Lattice constant c: theory against experiment

BaLi2GeSe4 (I-42m): calculated: GGA-PBEsol 8.234 Å | expt.: 8.303 Å (tetragonal)
breithauptite (NiSb) (P63/mmc): calculated: GGA-PBEsol 5.075 Å; r2SCAN meta-GGA 5.13 Å; GGA-PBE 5.163 Å | expt.: 5.16 Å (NiAs type (B8_1))
BaAl2Te4 (P4/nbm): calculated: HSE06 hybrid DFT 6.723 Å; r2SCAN meta-GGA 6.741 Å | expt.: 6.713 Å (diffraction)
Ca2BN2Br (R-3m): calculated: r2SCAN meta-GGA 25.88 Å | expt.: 25.814 Å
GdPt5Al2 (I4/mmm): calculated: GGA-PBEsol 15.04 Å | expt.: 15.011 Å (polycrystal, Guinier powder X-ray diffraction)
NaYS2 (R-3m): calculated: GGA-PBEsol 19.76 Å; r2SCAN meta-GGA 19.82 Å; GGA-PBE 20.03 Å | expt.: 19.89 Å (α-NaFeO2 type, X-ray diffraction); 19.867 Å (X-ray diffraction)
RbNiBr3 (P63/mmc): calculated: GGA-PBE 6.31 Å | expt.: 6.208 Å (2H-BaNiO3 type)
NiAs-type NiPo: calculated: r2SCAN meta-GGA 5.353 Å | expt.: 5.662 Å (NiAs type); 5.68 Å (NiAs type, 298 K)
scheelite-type NdNbO4: calculated: GGA-PBEsol 11.15 Å | expt.: 11.476 Å (diffraction)
PrNiO2 (P4/mmm): calculated: GGA-PBEsol 3.199 Å | expt.: 3.284 Å (infinite-layer tetragonal, 300 K, powder XRD)
Na2H4AlO4Cl (P4/nmm): calculated: r2SCAN meta-GGA 4.999 Å; GGA-PBEsol 4.947 Å | expt.: 5.059 Å (single crystal, single-crystal X-ray diffraction)
tetragonal YC2: calculated: GGA-PBEsol 6.149 Å; r2SCAN meta-GGA 6.185 Å; GGA-PBE 6.191 Å | expt.: 6.169 Å (diffraction)
PuH3 (P63/mmc): calculated: GGA-PBEsol 6.542 Å | expt.: 6.76 Å (PuH3 type, hexagonal)
NiAs-type CoSb: calculated: r2SCAN meta-GGA 5.156 Å; GGA-PBEsol 5.123 Å | expt.: 5.19 Å (NiAs type); 5.188 Å (hexagonal)
Na5LaW4O16 (I41/a): calculated: HSE06 hybrid DFT 11.53 Å | expt.: 11.543 Å (300 K, powder XRD)
β-LiSn: calculated: r2SCAN meta-GGA 25.72 Å | expt.: 25.511 Å (experimental cell quoted from ICSD 107516)